Q: What does r²SCAN give for In4NP2As (0 1 0) (space group No. 8) (t_film = 6.0 Å)?
A: The VBM depth below vacuum is 5.24 eV.

Q: What does BEEF-vdW give for the (001) surface of AgS2 (space group Pa-3) (15.3 Å film) (remark: doubtful: it includes the strain energy of another functional's geometry)?
A: The surface energy γ is 0.26 J m-2.

Q: What does HSE06 give for Ga substituting for Al (2-fold site) in RhAl3 (space group P42/mnm) (1 in 24)?
A: The ΔE_sub is 0.14 eV.

Task: estimate the PBEsol result for Sb_As in Sc3AsS2 (space group No. 164) (substitution level 1/4).
Answer: mean density of states in a window of roughly ±0.4 eV centred on EF 0.430 states/eV per atom

Q: What does SCAN+rVV10 give for ZrAg5 (1 1 0) (space group No. 12) (t_film = 11.0 Å)?
A: The mean density of states in a window of roughly ±0.2 eV centred on EF is 0.477 states/eV per atom.

Q: What does r²SCAN give for a neutral Ir vacancy in Ir2CoAl3 (space group P4/mmm) (24-atom cell)?
A: The mean density of states in a window of roughly ±0.4 eV centred on EF is 0.247 states/eV per atom, the spin polarization ratio near the Fermi energy is 27.07 %, the net spin magnetization integrated over the cell is 2.372 μB and the maximum site-projected spin moment is 0.776 μB.

Task: estimate the r²SCAN+SOC result for the (101) surface of Ti5ZnSb2 (space group I4/mcm) (11.4 Å film).
Answer: work function Φ 3.76 eV

Measurements on U2PN2 (P-3m1) find an ordered moment of 1.7 μB (for U, 4 K, neutron diffraction).
Q: What does BEEF-vdW give for U2PN2 (space group No. 164)?
A: The mean density of states in a window of roughly ±0.4 eV centred on EF is 1.500 states/eV per atom, the spin polarization ratio near the Fermi energy is 71.53 % and the maximum site-projected spin moment is 1.456 μB.

Q: What does PET-OMat-S (machine-learned potential) give for ZrTiNbSb (space group I4/mmm)?
A: The bulk modulus is 118 GPa.

Task: estimate the HISS result for Hf3Si2 (space group No. 127).
Answer: mean density of states in a window of roughly ±0.4 eV centred on EF 0.461 states/eV per atom

Task: estimate the r²SCAN result for Y2Sc5InN8 (space group No. 160).
Answer: cell length a 3.273 Å and unit cell dimension c 63.83 Å

Q: What does PBEsol give for the (010) surface of SrInSn4 (space group Immm) (14.0 Å film)?
A: The work function Φ is 4.02 eV.

Q: What does r²SCAN+rVV10 give for Zr2AgIn (1 1 0) (space group No. 123) (t_film = 8.8 Å)?
A: The work function Φ is 3.95 eV.

Q: What does HSE06+D3(BJ) give for neutral Cu_i in CuN3C3H4Cl (space group No. 2) (supercell of 24 atoms)?
A: The calculated widest band gap in the vicinity of the Fermi level is 1.460 eV, the calculated highest occupied to lowest unoccupied eigenvalue gap is 1.314 eV, the net spin magnetization integrated over the cell is 1 μB and the maximum site-projected spin moment is 0.266 μB.

Task: estimate the HSE06 result for RbSnCl2I (space group No. 2).
Answer: cell length a 6.363 Å, b-axis length 7.245 Å and unit cell dimension c 8.711 Å

Q: What does HISS give for Sc3Pt2Sn3 (10-10) (space group No. 189) (t_film = 6.4 Å)?
A: The work function Φ is 3.96 eV.

Task: estimate the PBEsol result for Hf3ZrRh2 (space group No. 123).
Answer: calculated band-gap energy 0.00 eV

Task: estimate the MS-PBEl result for TiTa2W3 (space group P4/mmm).
Answer: mean density of states in a window of roughly ±0.4 eV centred on EF 1.044 states/eV per atom

Q: What does r²SCAN give for the (010) surface of NbVMo3 (space group Cmcm) (15.6 Å film)?
A: The avg. NN distance rNN is 2.662 Å, the film thickness measured between the outermost atomic centers is 14.04 Å and the minimum atomic pair distance r_min is 2.589 Å.

Q: What does r²SCAN+SOC give for Ni2Ge (space group No. 194)?
A: The mean density of states in a window of roughly ±0.4 eV centred on EF is 0.547 states/eV per atom.

Q: What does HSE06 give for Se_N in CuBC4N4 (space group No. 215) (Se doping level: 25%) (remark: doubtful: the cells may differ in a second way, such as a distortion that only some of them made, so their differences needn't come from the stated change)?
A: The calculated widest band gap in the vicinity of the Fermi level is 2.634 eV and the calculated highest occupied to lowest unoccupied eigenvalue gap is 0.000 eV.

Task: estimate the r²SCAN result for Ir3Co4Pt (1 1 0) (space group No. 99) (t_film = 3.7 Å).
Answer: avg. NN distance rNN 2.457 Å, film thickness measured between the outermost atomic centers 2.021 Å and minimum atomic pair distance r_min 2.343 Å

Task: estimate the PBEsol result for neutral Au_In in InAu2Sb (space group No. 187) (32-site supercell, all Δμ = 0 relative to the elemental phases) (remark: doubtful).
Answer: E_f 0.72 eV

Task: estimate the PBEsol result for Cu2GeSeS2 (space group Cc).
Answer: mixing enthalpy with respect to Cc Cu2GeSe3 and Cc Cu2GeS3 9.453 meV/atom

Task: estimate the MS-PBEl result for BaMgAuGa2 (0 1 0) (space group No. 44) (t_film = 11.4 Å).
Answer: calculated band-gap energy 0.00 eV

Task: estimate the r²SCAN+SOC result for neutral Pd_Nb (8-fold site) in Ta5Nb4Pd (space group No. 123) (supercell of 40 atoms).
Answer: mean density of states in a window of roughly ±0.4 eV centred on EF 0.967 states/eV per atom

Q: What does PBEsol give for TiNb2N3 (space group No. 187)?
A: The mean density of states in a window of roughly ±0.4 eV centred on EF is 0.356 states/eV per atom.

Q: What does r²SCAN+rVV10 give for a neutral W-on-Ta antisite (6-fold site) in TaWS3Te (space group P1) (24-atom cell)?
A: The mean density of states in a window of roughly ±0.4 eV centred on EF is 0.353 states/eV per atom.

Q: What does LDA give for Ru4Ni (space group No. 71)?
A: The mean density of states in a window of roughly ±0.2 eV centred on EF is 0.973 states/eV per atom.

Task: estimate the SevenNet-l3i5 (machine-learned potential) result for neutral Pb_i in shandite-type Pd3Pb2Se2 (28-site supercell, all Δμ = 0 relative to the elemental phases).
Answer: E_f 1.54 eV

Q: What does HSE06 give for the (100) surface of CaSn2Te3 (space group Immm) (11.2 Å film)?
A: The avg. NN distance rNN is 3.081 Å, the film thickness measured between the outermost atomic centers is 9.158 Å and the minimum atomic pair distance r_min is 2.995 Å.

Task: estimate the DD-r²SCANH result for a neutral P vacancy (site 1 of 6) in Ga3Al5P6As2 (space group Pm) (32-atom cell) (remark: doubtful: a hybrid seldom loses a moment, so this one has probably kept a false state from its start).
Answer: calculated widest band gap in the vicinity of the Fermi level 1.405 eV, calculated highest occupied to lowest unoccupied eigenvalue gap 0.000 eV, net spin magnetization integrated over the cell 0.000 μB and maximum site-projected spin moment 0.000 μB